Simulation summary

## (11-20) C2HfTa surface in R-3m, slab thickness = 9.7 Å
r²SCAN+SOC results
electron work function: 3.7 eV

## AuMg, slab model of the (110) surface, ~9 Å thick, outermost Mg replaced by Cd
PBE+D3 results
electron work function: 4.4 eV

## (111) fluorite-type H2Ti surface, slab thickness = 10.2 Å
PBEsol results
electron work function: 4.3 eV

## (010) Nb2Zr surface in Fmmm, slab thickness = 4.9 Å
r²SCAN+SOC results
electron work function: 4.4 eV

## (0001) Co2Mn surface in P-3m1, slab thickness = 11.8 Å
LDA results
remark: doubtful
electron work function: 5.2 eV

## HfSTe in P3m1, freestanding sheet, thickness of 3 layers
optB86b-vdW results
remark: doubtful
electron work function: 4.8 eV

## Mo4SSeTe6 in Pm, freestanding sheet, thickness of 2 layers
PBE+D3(BJ) results
remark: doubtful
electron work function: 4.7 eV

## hcp Rh in P63/mmc, (11-20) surface, 8.2 Å film
PBEsol results
electron work function: 4.7 eV
experimental value: Rh (Fm-3m): work function 4.98 eV (thermionic emission)

## (100) MoSi6W2 surface in C2/m, slab thickness = 5.9 Å
PBEsol results
electron work function: 5.0 eV

## (110) CsRb3 surface in Fm-3m, slab thickness = 4.0 Å
r2SCAN results
electron work function: 2.2 eV

## Si2W, slab model of the (0001) surface, ~9 Å thick, outermost Si replaced by Sn
PBE results
electron work function: 3.7 eV

## IrPd2 in Cmmm, (010) surface, 5.8 Å film
PBE results
electron work function: 5.3 eV

## WMoGe2Si2 in Amm2, (010) surface, 9.3 Å film
revPBE results
electron work function: 4.2 eV

## ZrSi2 in Cmcm, (110) surface, 10.7 Å film
PBE results
electron work function: 3.1 eV
experimental value: ZrSi2 (Cmcm): work function 3.9 eV (approximate mid-value of reported values)

## (11-20) AuCuSn2 surface in P-3m1, slab thickness = 8.6 Å
PBEsol results
electron work function: 4.6 eV

## orthorhombic Te2W, freestanding sheet, 1 monolayer
LDA results
remark: doubtful: differences from other cells or methods may come from unequal k-meshes, smearings or other settings
electron work function: 4.6 eV
experimental value: Te2W (Pmn21): work function 4.9 eV ((001) face, laser ARPES)

## HfNbSe4 in P2/m, freestanding sheet, thickness of 2 layers
PBE results
electron work function: 5.0 eV

## (010) CGeSi2 surface in Cm, slab thickness = 5.2 Å
PBEsol results
electron work function: 4.6 eV

## Ge2Ti, slab model of the (010) surface, ~11 Å thick, outermost Ge replaced by Al
LDA results
electron work function: 4.6 eV

## HfWCo2Si2 in Pmc21, (010) surface, 21.2 Å film
PBE results
electron work function: 3.8 eV

## AlPd, slab model of the (110) surface, ~9 Å thick, outermost Al replaced by Ti
PBEsol results
electron work function: 4.1 eV

## FeS in P4/nmm, sheet, 5 layers
r2SCAN results
remark: doubtful
electron work function: 4.9 eV

## (11-20) hexagonal MoP surface, slab thickness = 9.7 Å
PBE results
electron work function: 4.6 eV

## MoSTe7W3 in Pm, freestanding sheet, 1 monolayer
PBEsol results
remark: doubtful
electron work function: 3.6 eV

## MoW2, slab model of the (001) surface, ~14 Å thick, outermost W replaced by Nb
PBEsol results
electron work function: 4.0 eV

## MoSeTe in R3m, freestanding sheet, thickness of 4 layers
r2SCAN results
remark: doubtful
electron work function: 5.6 eV

## FeB4 in Pnnm, (010) surface, 5.3 Å film
LDA results
remark: doubtful
electron work function: 6.1 eV

## NbSnS4 in P2/m, sheet, 2 layers
r²SCAN+D3(BJ) results
electron work function: 5.8 eV

## Sb4As3Br3 in C2/m, sheet, 1 layer
PBE+D3(BJ) results
electron work function: 4.9 eV

## YFe2B2 in I4/mmm, (100) surface, 5.4 Å film
PBE results
electron work function: 4.1 eV

## ScSb3Se2Te4, Sn substituting for Sb (site 2 of 3) in a sheet, 1 in 6
PBE results
remark: doubtful
electron work function: 4.8 eV

## (0001) GeSiTa surface in P3_212, slab thickness = 4.4 Å
PBEsol results
electron work function: 4.4 eV